B4N3Sb in Pmm2, #25 by LDA => density of states within about 0.2 eV of the Fermi level 0.292 states/eV per atom
TaSiC2 in Pmm2, #25 by LAK => density of states within about 0.2 eV of the Fermi level 0.288 states/eV per atom, mean Fermi velocity 4.150 10⁵ m/s
Fe3NiB2 in Fmm2, #42, (001) plane strained biaxially by +2% by LDA => density of states within about 0.2 eV of the Fermi level 1.022 states/eV per atom, spin polarisation near the Fermi level -26.31 %, largest spin moment on one atom 1.704 μB, energy relative to the unstrained cell 7.068 meV/atom, mean in-plane stress, positive in tension 6.877 GPa
CoSbO4 in I-4m2 by PBE => density of states within about 0.2 eV of the Fermi level 0.368 states/eV per atom, spin polarisation near the Fermi level -52.15 %
Hf3Cu4Ga2 in P-62m by WC => density of states within about 0.2 eV of the Fermi level 0.503 states/eV per atom
PbGe in I-4m2 by PBE => density of states within about 0.2 eV of the Fermi level 0.474 states/eV per atom, mean Fermi velocity 12.27 10⁵ m/s
TaTeF2 in P4/mmm, #123 by LDA+U => density of states within about 0.2 eV of the Fermi level 0.515 states/eV per atom, mean Fermi velocity 5.002 10⁵ m/s
rock-salt gadolinium nitride by LDA (VWN) => density of states within about 0.2 eV of the Fermi level 0.063 states/eV per atom, spin polarisation near the Fermi level 62.62 %, largest spin moment on one atom 6.952 μB [measured: GdN (Fm-3m): ordered moment 7 μB (film, 79.4 nm, for Gd, SQUID saturation magnetisation)]
LiFeP in P4/nmm by LDA (VWN) => density of states within about 0.2 eV of the Fermi level 0.508 states/eV per atom
SnZrSe4, nanosheet by LDA (VWN) => density of states within about 0.2 eV of the Fermi level 0.209 states/eV per atom
ε-Fe2N-type ditungsten carbide, (0001) plane strained biaxially by -0.75% by rSCAN => density of states within about 0.2 eV of the Fermi level 0.549 states/eV per atom, energy relative to the unstrained cell 2.196 meV/atom, mean in-plane stress, positive in tension -3.890 GPa
Au3In3Sb2 in Pmm2 by PBEsol => density of states within about 0.2 eV of the Fermi level 0.454 states/eV per atom